| formula | symmetry | system | theory | remark | result | expt. |
|---|---|---|---|---|---|---|
| O2 Si1 | C222_1 | +2% biaxial strain in (001), no Poisson relaxation | CHGNet 0.3.0 (machine-learned potential) | - | strain energy 2.033 meV per atom; average in-plane stress (tensile positive) 1.023 GPa | - |
| sinoite (Si2N2O) | - | +3% biaxial strain in (010), no Poisson relaxation | DFT (PBE) | - | conduction-band effective mass 0.44 m₀ | - |
| Cd2 Mg1 Se4 Zn1 | I-4 | +2.4% biaxial strain in (001), no Poisson relaxation | WC | - | computed smallest direct gap 0.920 eV | - |
| YGa2N3 | P-3m1 | - | DFT (PBE) | - | G_VRH 71.56 GPa; Young's modulus (Voigt–Reuss–Hill average) 189.1 GPa; elastic modulus C11 320.8 GPa; elastic modulus C12 124.0 GPa; elastic modulus C13 81.88 GPa | - |
| Hf1 S1 Si1 | P4/nmm | - | AM05 | without LO-TO splitting | highest Γ-point phonon frequency 384 cm^-1 | - |
| Cu1 Sb1 Sr1 | P6_3/mmc | - | DFT (PBEsol) | - | electronic DOS in a window of about ±0.2 eV centered on the Fermi energy 0.087 states/eV per atom | - |
| In4 S1 Se2 Te1 | P3m1 | - | PBE+D3 | doubtful: it includes the strain energy of another functional's geometry | heat of formation -0.50 eV per atom | - |
| GeSi2N4 | Imma | - | PBE0@PBE | - | computed smallest direct gap 3.880 eV | - |
| w-BN | P63mc | +1.5% uniaxial strain along [0001] | HSE06@PBE | - | computed smallest direct gap 9.885 eV | BN (hexagonal (layered), P63/mmc): smallest direct gap 6.42 eV (film, 300 K, photocurrent excitation spectroscopy) |
| Mg2Zn2S3Se | Pm | - | DFT (PBE) | - | mass per unit volume 3.275 g/cm³; mean NN distance 2.412 angstrom; cell length a 6.528 angstrom; b lattice parameter 3.987 angstrom; c 6.906 angstrom; β (conventional cell) 90.03 deg | - |
| Se3 W1 | P-42_1m | - | DFT (PBE) | - | heat of formation -0.02 eV per atom | - |
| Au | Fm-3m | - | DFT (r2SCAN) | - | elastic modulus C44 26.12 GPa | C44 41.95 GPa (single crystal, 293 K, adiabatic) |